Simulation summary

| Compound | Space group | Case | Functional | Remark | Result | expt. |
|---|---|---|---|---|---|---|
| LaAuGe | P-6m2, No. 187 | arsenic dopant on a germanium site, 1/12 substitution | GGA-PBEsol | - | average DOS within approximately ±0.4 eV of the Fermi level 0.638 states/eV per atom | - |
| Hf6PtIn2 | P-62m | neutral Hf vacancy (14-fold site), 27-atom cell, from the pure elements | r²SCAN | - | E_form 2.87 eV | - |
| CaMgLa4Se6 | P2/m | - | MS-PBEl | - | cell volume per atom 27.1 Å3/atom | - |
| SnMoS3Se | C2/m, No. 12 | freestanding sheet, 2 monolayers | v2-sregTM | - | average DOS within approximately ±0.2 eV of the Fermi level 0.382 states/eV per atom | - |
| BaTiNiP2 | I-4m2, No. 119 | neutral antisite titanium on the nickel sublattice, 25-site supercell, all Δμ = 0 relative to the elemental phases | LDA | doubtful: it includes the strain energy of another functional's geometry | E_form 0.21 eV | - |
| fergusonite cerium niobate | - | chromium dopant on a niobium site, 1/4 substitution | GGA-PBEsol | - | lattice constant a 6.917 Å; b-axis lattice constant 11.03 Å; unit-cell parameter c 5.056 Å; ⟨d⟩ from the doped site to its 4 NNs 1.944 Å; ΔV/V (per-atom volumes) -3.070 % | - |
| D024 TiPt3 | - | - | MS0 | - | average DOS within approximately ±0.4 eV of the Fermi level 0.475 states/eV per atom | - |
| Ti3Mo2(0001) surface | R-3m, No. 166 | 18.3 Å thick | HSE | - | calculated electronic band gap 0.00 eV | - |
| Ti3Cu4Ge2 | P-62m, No. 189 | - | GGA-PBEsol | - | cell volume per atom 13.8 Å3/atom | - |
| ordered CoGa0.2Al0.8(110) surface | P4/mmm, No. 123 | 8.0 Å thick | SevenNet-l3i5 (machine-learned potential) | - | surface energy 1.71 J m⁻² | - |
| UCuGa(10-10) surface | P63/mmc, No. 194 | 11.9 Å thick | GGA-PBEsol | - | surface energy 1.71 J m⁻² | - |
| CsZnAs | P-6m2 | (11-20) surface, 4.2 Å film | HISS+SOC | - | calculated lowest direct bandgap 1.947 eV | - |
| Hf4W2Al5Sn | C2, No. 5 | pair arrangement: intermediate | HSE | - | average DOS within approximately ±0.4 eV of the Fermi level 0.419 states/eV per atom | - |
| CaMgLa2(110) surface | P4mm, No. 99 | 10.4 Å thick | GGA-PBEsol | - | average DOS within approximately ±0.2 eV of the Fermi level 1.314 states/eV per atom | - |
| Hf2TaNbC4 | R-3m, No. 166 | neutral hafnium vacancy, supercell size: 32 atoms | r²SCAN | - | average nearest-neighbor outward relaxation at the defect site 0.065 Å; largest host-atom relaxation distance 0.081 Å | - |
| chalcopyrite zinc silicon arsenide | - | indium dopant on a zinc site, 1/8 substitution | r²SCAN | - | substitutional energy 1.38 eV | - |
| NiCuTe | - | film with its surfaces parallel to the (001) planes, around 12 Å in thickness, indices relative to the ordered structure's axes, outermost Cu exchanged for Fe | MS-PBEl | - | work function φ 3.98 eV | - |
| CaPdNiP2 | I-4m2 | (100) surface, 8.0 Å film | MS-B86bl | - | work function φ 3.71 eV | - |
| zincblende beryllia(110) surface | - | 13.4 Å thick | HISS | - | electron affinity (EA) 0.87 eV | BeO (P63mc): electron affinity = 1.5 eV |
| Ta3WMo8 | P1 | neutral Ta vacancy (site 1 of 3), 24-atom cell, from the pure elements | r²SCAN | - | E_form 4.43 eV | - |
| ScGeBiTe4 | R3m | sheet, 1 layer | rev-vdW-DF2 | doubtful | ionization potential (IP) 5.90 eV | - |
| Ca2Ga2O5 | Ima2, No. 46 | aluminum dopant on a gallium site (6-fold site), 1/8 substitution | r²SCAN | - | calculated largest gap near EF 3.230 eV; calculated ε(lowest unoccupied) − ε(highest occupied) 3.230 eV | - |
| tetragonal CsAgCl2 | - | - | HSE | - | calculated electronic band gap 3.61 eV | CsAgCl2 (Cmcm): optical gap = 4.17 eV (powder, UV-vis spectrum) |
| Ca3Pt4Ga4 | I-42m, No. 121 | mercury dopant on a gallium site, 1/12 substitution | r2SCAN+SOC | doubtful: it includes the strain energy of another functional's geometry | substitutional energy 1.20 eV | - |